At the r2SCAN meta-GGA level, Cd3Se2Te (space group P63mc, #186) shows a lattice constant a of 4.441 Å and a lattice constant c of 21.76 Å.
According to DFT (PBE), B_C (next to 6 Ta) in Ta4NbC5 (space group C2/m, #12) (sublattice concentration 1/15) has a lattice constant a of 10.52 Å, a lattice constant b of 3.173 Å, a lattice constant c of 7.778 Å, a mean distance from the doped site to its 6 nearest neighbours of 2.265 Å and a change in volume per atom of 0.530 %.
At the DFT (PBEsol) level, Sr2ZrTiO6 (space group I4/m) shows a lattice constant a of 5.615 Å, a lattice constant c of 8.078 Å, a density of 5.351 g/cm³, a mean distance to the nearest neighbour of 2.100 Å and a shortest distance between two atoms of 1.962 Å.
At the r2SCAN meta-GGA level, perovskite sodium magnesium fluoride (space group Pnma, #62) shows a lattice constant a of 5.468 Å, a lattice constant b of 7.590 Å, a lattice constant c of 5.294 Å, a density of 3.153 g/cm³, a mean distance to the nearest neighbour of 2.032 Å and a shortest distance between two atoms of 1.972 Å. As measured, it has a = 5.484, b = 7.651, c = 5.345 Å (200 K, diffraction, on the paper's own axes) and a density of 3.058 g/cm³ (neighborite, perovskite type, Pcmn, X-ray density).
At the DFT (PBEsol) level, Hf_Ti in TiNbSi4 (space group F222, #22) (sublattice concentration 1/6) shows a lattice constant a of 4.806 Å, a lattice constant b of 8.276 Å, a lattice constant c of 8.595 Å, a mean distance from the doped site to its 14 nearest neighbours of 2.867 Å and a change in volume per atom of 1.064 %.
At the DFT (PBEsol) level, vysotskite (palladium sulfide) shows a lattice constant a of 6.403 Å and a lattice constant c of 6.577 Å. When it is measured, a = 6.43, c = 6.63 Å (tetragonal).
At the rev-vdW-DF2 level, SnGeSSe (space group Pmc21, #26) shows a lattice constant a of 3.914 Å, a lattice constant b of 4.494 Å, a lattice constant c of 10.99 Å, a density of 5.195 g/cm³, a mean distance to the nearest neighbour of 2.574 Å and a mean spacing of the layers of 5.494 Å.
According to DFT (PBE), C substituting for N (next to 4 Nb and 2 Ti) in TiNbN2 (space group Pmm2) (12.5% C) has a lattice constant a of 2.792 Å, a lattice constant b of 2.946 Å, a lattice constant c of 5.102 Å, a mean distance from the doped site to its 6 nearest neighbours of 2.207 Å and a change in volume per atom of 0.935 %.
According to DFT (PBEsol), a (110) film of Co (about 9 Å thick) has a lattice constant a of 2.448 Å, a lattice constant b of 3.462 Å, a mean distance to the nearest neighbour of 2.358 Å and a height between the outermost atoms of 7.121 Å.
At the DFT (PBE) level, Ta_Hf (8-fold site) in Hf3TiO8 (space group Fmm2, #42) (sublattice concentration 1/6) shows a lattice constant a of 7.283 Å, a lattice constant b of 6.972 Å, a lattice constant c of 10.42 Å, a mean distance from the doped site to its 8 nearest neighbours of 2.136 Å and a change in volume per atom of -1.049 %.
According to r2SCAN meta-GGA, Ge2SeTe (space group Cm, #8) has a lattice constant a of 7.655 Å, a lattice constant b of 4.064 Å, a lattice constant c of 6.990 Å, a density of 5.655 g/cm³, a mean distance to the nearest neighbour of 2.666 Å and a β of the conventional cell of 108.2 °.
At the DFT (PBEsol) level, Ga4As3P (space group P-43m, #215) shows a lattice constant a of 5.605 Å.
According to DFT (PBE), wurtzite CdS (space group P63mc) has a lattice constant a of 4.203 Å, a lattice constant c of 6.841 Å, a density of 4.584 g/cm³, a mean distance to the nearest neighbour of 2.570 Å and a shortest distance between two atoms of 2.570 Å. Measurements on CdS (P63mc) find a = 4.135, c = 6.749 Å (wurtzite, from (10-10) surface unit mesh, LEED intensity analysis) and a density of 4.9 g/cm³.
According to DFT (PBEsol), CuPt-ordered GaAlAs2 (space group R3m, #160) has a lattice constant a of 4.023 Å, a lattice constant c of 19.70 Å, a density of 4.450 g/cm³, a mean distance to the nearest neighbour of 2.461 Å and a shortest distance between two atoms of 2.459 Å.
At the DFT (PBEsol) level, Al_Ga in GaBAs2 (space group R3m, #160) (sublattice concentration 1/7) shows a lattice constant a of 3.681 Å, a lattice constant c of 18.43 Å and a change in volume per atom of 0.220 %.
At the DFT (PBEsol) level, La2LuYO6 (space group Pm, #6) shows a lattice constant a of 5.827 Å, a lattice constant b of 3.746 Å and a lattice constant c of 6.586 Å.
According to DFT (PBEsol), ScPdZn (space group Cmcm, #63) has a lattice constant a of 4.261 Å, a lattice constant b of 9.009 Å, a lattice constant c of 5.213 Å, a density of 7.195 g/cm³, a mean distance to the nearest neighbour of 2.662 Å and a shortest distance between two atoms of 2.606 Å. Experiment gives it a = 4.295, b = 9.077, c = 5.279 Å (single crystal, single-crystal X-ray diffraction, on the paper's own axes).
According to DFT (PBEsol), a sheet of MgCdI4 has a lattice constant a of 4.175 Å, a lattice constant b of 7.235 Å and a height between the outermost atoms of 3.389 Å.
According to DFT (PBEsol), Cr2AgTe4 (space group I41/amd, #141) has a lattice constant a of 7.971 Å and a lattice constant c of 11.29 Å.
At the DFT (PBE) level, Si2CGe (space group Pmn21, #31) shows a lattice constant a of 3.442 Å, a lattice constant b of 7.190 Å and a lattice constant c of 4.916 Å.
According to DFT (PBEsol), Ni_Ag in Li2AgIn (space group F-43m, #216) (sublattice concentration 1/8) has a lattice constant a of 6.441 Å, a mean distance from the doped site to its 8 nearest neighbours of 2.677 Å and a change in volume per atom of -2.014 %.
At the DFT (PBE) level, Te_Sb (site 1 of 5) in In4GaSb5 (space group R3m, #160) (20% Te doping) shows a lattice constant a of 4.712 Å, a lattice constant c of 57.12 Å, a mean distance from the doped site to its 4 nearest neighbours of 2.975 Å and a change in volume per atom of 3.920 %.
According to DFT (PBE), Hf4Ti4Si5 (space group Cmmm) has a lattice constant a of 8.093 Å, a lattice constant b of 8.768 Å and a lattice constant c of 6.758 Å.
According to rev-vdW-DF2, Sn3C2Ge (space group P3m1, #156) has a lattice constant a of 3.790 Å and a lattice constant c of 19.37 Å.
According to DFT (PBEsol), Si substituting for Ga (next to 3 As and 1 Sb) in Ga2AsSb (space group R3m) (6.25% Si) has a lattice constant a of 4.183 Å, a lattice constant c of 40.65 Å, a mean distance from the doped site to its 4 nearest neighbours of 2.519 Å and a change in volume per atom of 0.258 %.
According to DFT (PBE), P_Se (site 3 of 3) in Pb6SSe5 (space group C2/m, #12) (20% P doping) has a lattice constant a of 22.60 Å, a lattice constant b of 4.293 Å, a lattice constant c of 7.522 Å, a mean distance from the doped site to its 6 nearest neighbours of 2.940 Å and a change in volume per atom of -3.232 %.
At the DFT-LDA level, Ge3Si3N8 (space group P-6, #174) shows a lattice constant a of 7.791 Å and a lattice constant c of 2.978 Å.
At the DFT (PBE) level, As substituting for Si in orthorhombic PtSi (space group Pnma) (1 in 16) shows a lattice constant a of 5.679 Å, a lattice constant b of 3.653 Å, a lattice constant c of 5.997 Å, a mean distance from the doped site to its 8 nearest neighbours of 2.716 Å and a change in volume per atom of 1.122 %.
According to r2SCAN meta-GGA, LiCaN (space group Pnma) has a lattice constant a of 8.493 Å, a lattice constant b of 3.647 Å and a lattice constant c of 5.513 Å. Experimentally, LiCaN (Pnma) has a = 8.471, b = 3.676, c = 5.537 Å (single crystal, single-crystal diffraction, on the paper's own axes).
At the DFT (PBEsol) level, Cr_Mo (site 1 of 3) in Mo3Ru6Co (space group P3m1, #156) (11.1% Cr doping) shows a lattice constant a of 2.702 Å, a lattice constant c of 21.49 Å, a mean distance from the doped site to its 12 nearest neighbours of 2.720 Å and a change in volume per atom of -0.897 %.
At the DFT (PBEsol) level, Hf2Au (space group I4/mmm, #139) (ε_biaxial = -0.75%, strain plane (001)) shows a lattice constant a of 3.185 Å and a lattice constant c of 11.67 Å. As measured, unstrained Hf2Au (C11b, I4/mmm) has a = 3.231, c = 11.606 Å.
According to rev-vdW-DF2, BaPbSn2F8 (space group C2/m) has a lattice constant a of 14.74 Å, a lattice constant b of 4.328 Å, a lattice constant c of 7.271 Å, a density of 5.345 g/cm³, a mean distance to the nearest neighbour of 2.299 Å and a β of the conventional cell of 100.5 °.